Simulation summary

Bi2HgAgSr2 (P3m1), under biaxial strain of +0.75% in the (0001) plane; LDA; density of states within about 0.4 eV of the Fermi level 0.276 states/eV per atom
Ru2Fe2Ti2ZrHf (P-4m2); SevenNet-l3i5 (machine-learned potential); energy of formation -0.53 eV per atom
CoMo3V4 (P4/mmm); PBEsol; reflectance at 589 nm 63.13 %; refractive index at 193 nm 0.710
PtMnLaGe2 (I-4m2), under biaxial strain of -3% in the (001) plane; PET-OMat-S (machine-learned potential); energy relative to the unstrained cell 14.13 meV/atom; mean in-plane stress, positive in tension -3.900 GPa
Co2IrNi3Ga2 (P-4m2); r2SCAN; density of states within about 0.2 eV of the Fermi level 0.550 states/eV per atom; spin polarisation near the Fermi level -46.54 %; largest spin moment on one atom 1.769 μB; orbital moment of the most magnetic element 0.095 μB
Sr3CdSb2O9 (P-3m1); r2SCAN; energy of formation -2.29 eV per atom
AlPt7 (Fm-3m), ε_[111] = +3%, uniaxial; r2SCAN+SOC; energy relative to the unstrained cell 9.853 meV/atom; uniaxial stress, positive in tension 6.828 GPa
ScYTe4 (C2/m); LDA (remark: doubtful: it includes the strain energy of another functional's geometry); energy of formation -1.14 eV per atom
Ga2Au2La3 (C2/m); optPBE-vdW; density of states within about 0.2 eV of the Fermi level 0.855 states/eV per atom
GaZnRuIr (F-43m), under biaxial strain of +2% in the (110) plane, other dimensions fixed; CHGNet 0.3.0 (machine-learned potential); energy relative to the unstrained cell 13.49 meV/atom; mean in-plane stress, positive in tension 6.865 GPa
C6H3Cl3 (C2/c), 4 GPa; LDA; hole mass (harmonic mean over directions) 1.418 m_e
Y2OS2 (P4/nmm), on the lattice of Bi2OS2; rVV10; bulk modulus 54 GPa
AlCd2AgSe4 (Fmm2); PBEsol (remark: doubtful: it relaxed to a cell whose proportions differ from the given one's by over 8%); volume 26.1 Å³ per atom
ZrVPd2Si4 (Pmmm); PET-OMAD-S (machine-learned potential); volume 14.2 Å³ per atom
L12 uranium trialuminide, ε_[001] = +2.25%, uniaxial; HSE06 (remark: not the ground state); volume 20.2 Å³ per atom [experimental value: unstrained UAl3 (Pm-3m): volume = 19.23 Å³/atom (diffraction)]
Ni5Os4 (I4/mmm); PBEsol; lowest optical phonon at the zone centre (negative if imaginary) 113.6 cm⁻¹